- CSi3 [R3m], Si-site P (next to 3 C), 1 in 21: GGA-PBE c lattice constant 17.50 angstrom, doped-site bond distance d_avg, averaged over the 3 nearest neighbours 2.070 angstrom, change in cell volume per atom 2.372 %
- ordered MgGeAs1.5P0.5 [C2]: GGA-PBE mean separation ⟨d⟩ between phosphorus and its 4 closest neighbors 2.465 angstrom, mean separation ⟨d⟩ between arsenic and its 4 closest neighbors 2.552 angstrom
- GaSBr [Pmmn]: PBE0@PBE computed smallest direct gap 3.010 eV
- HfC, (001) film, about 12 Å thick, with Ti for the outermost Hf: GGA-PBEsol DOS within ~0.2 eV of E_F 0.183 states/eV per atom
- ordered Hf0.25Ti0.75N [C2/m]: PET-OMAD-S (machine-learned potential) atomic volume 9.9 Å³/atom
- hafnium nickel silicide (HfNiSi2) [Pmn21], (100) slab, 7.7 Å film: WC (remark: doubtful: it includes the strain energy of another functional's geometry) γ_surf 1.65 J m⁻²
- lead sulfide (PbS) [P63mc]: GGA-PBE enthalpy of formation -0.50 eV per atom [measured: PbS (Fm-3m): formation enthalpy -23.5 kcal/mol, or -0.51 eV/atom (298 K)]
- NbOBrI [C2], isolated sheet, 2 layers: PBE+D2 ionization energy 5.51 eV
- cadmium indium aluminum sulfide (CdInAlS4), neutral S vacancy (next to 3 Cd and 1 In) in a sheet, 28-atom cell, from the pure elements: r²SCAN+D4 (remark: doubtful: it includes the strain energy of another functional's geometry) ΔE_f 1.64 eV
- (100)-oriented ordered In0.6Ga0.4Sb surface [C2], 20.1 Å film: SevenNet-0+D3(BJ) (machine-learned potential) γ_surf 0.61 J m⁻²
- Fe3Ni2 intermetallic [P4/mmm], Fe-site Co (site 3 of 4), 8.33% Co: GGA-PBEsol largest atomic spin magnetic moment 2.670 μ_B
- 3C-SiC [F-43m]: LDA (remark: doubtful: it includes the strain energy of another functional's geometry) enthalpy of formation -0.26 eV per atom [measured: formation enthalpy -62.7 kJ/mol (3C, 298 K)]
- WMoTe4 [P-6m2], neutral Te interstitial, 24-atom cell: PBE+D3(BJ) maximum displacement of a host atom from its unrelaxed position 0.411 angstrom
- HfTiS4 [Pc], neutral Hf-on-Ti antisite, 24-atom cell: HSE computed largest E_g near the Fermi energy 1.466 eV, computed electronic gap between occupied and empty levels 1.466 eV
- Sb2SeTe2 [R3m], isolated sheet, 3 layers: r²SCAN+D3(BJ) (remark: doubtful: the gap is so narrow that the bands may be crossed or inverted) computed smallest direct gap 0.174 eV [measured: bulk Sb2SeTe2 (alloy, R-3m): band gap 0.24 eV (300 K, infrared transmission)]
- (111)-oriented K2PtCl6-type Rb2TiCl6 surface, 11.8 Å film: WC electron affinity (EA) 4.37 eV
- indium nitride (InN) [F-43m], (110) slab, 3.6 Å film: HSEsol computed smallest direct gap 2.019 eV [measured: bulk InN (zincblende, F-43m): band gap 0.61 eV (direct)]
- titanium niobium nitride (TiNbN2) [Pmm2], Nb-site Ta, 1 in 8: GGA-PBE DOS within ~0.4 eV of E_F 0.574 states/eV per atom
- (100)-oriented orthorhombic SrZrO3 surface [Pnma], 8.7 Å film: rigid-ion Morse (force field) γ_surf 1.87 J m⁻²
- Ba2CaOsO6 [Fm-3m]: GGA-PBE DOS within ~0.2 eV of E_F 0.471 states/eV per atom, spin polarization near the Fermi level 86.92 %, largest atomic spin magnetic moment 0.841 μ_B
- tantalum molybdenum nitride (Ta2MoN3) [R32]: MACE-MPA-0 (machine-learned potential) S-wave velocity of the polycrystalline material 3.316 km s⁻¹, θ_D from the mean sound velocity 504.0 K
- YVO4 [I41/amd], (110) surface, 5.0 Å film: WC γ_surf 0.84 J m⁻²
- ilmenite KSbO3: r²SCAN enthalpy of formation -1.84 eV per atom
- Pb2SnS2Se [Cm]: SevenNet-0 (machine-learned potential) B_0 42 GPa
- PbSiGe2 [P-4m2], Ge-site Bi, 1 in 16: LDA DOS within ~0.4 eV of E_F 0.183 states/eV per atom
- ordered Mg0.5Zn0.5O [P3m1]: GGA-PBEsol a 3.262 angstrom, c lattice constant 10.28 angstrom, mass density 4.268 g/cm3, mean NN distance 1.972 angstrom, minimum distance between any two atoms 1.961 angstrom
- nickel chromium oxide (NiCr2O4) [I41/amd], Ni-site Cu, 1 in 4: LDA (remark: doubtful: it includes the strain energy of another functional's geometry) substitution energy E_sub -0.21 eV
- ordered Al0.5In0.5GaO3 [Cm]: PBEsol+D3(BJ) (remark: doubtful: it includes the strain energy of another functional's geometry) mixing energy relative to AlGaO3 and InGaO3 in the C2/m structure 76.14 meV atom⁻¹
- (11-20)-oriented Si3GeSn2 surface [P3m1], 4.1 Å film, hydrogen-capped: WC electron affinity (EA) 2.96 eV
- HfPtSi2 [Pmn21]: GGA-PBE atomic volume 15.7 Å³/atom
- beta-MoGe2 [I4/mmm], neutral C interstitial, 27-atom cell: AM05 DOS within ~0.4 eV of E_F 0.272 states/eV per atom
- ordered KTa0.5Nb0.5O3 [R3m], Nb-site Hf, 1 in 4: r²SCAN+rVV10 (remark: doubtful: it includes the strain energy of another functional's geometry) substitution energy E_sub -0.02 eV